Task: estimate the PET-MAD-S 1.6+D3(BJ) (machine-learned potential) result for BiSbSeTe2 (space group R3m, No. 160).
Answer: atomic volume 32 Å³/atom

Task: estimate the PBE+D3 result for Bi2Te (space group P-3m1, No. 164) (+1.5% biaxial strain in the (0001) plane).
Answer: atomic volume 35 Å³/atom

Task: estimate the GFN1-xTB (tight binding) result for AlB3N4 (space group Imm2, No. 44) (remark: doubtful: it relaxed to a cell whose proportions differ from the given one's by over 8%).
Answer: atomic volume 12 Å³/atom

Task: estimate the r2SCAN+rVV10 result for KLaTe2 (space group R-3m).
Answer: atomic volume 38 Å³/atom
In the lab, it shows a volume of 38.36 Å³/atom (diffraction).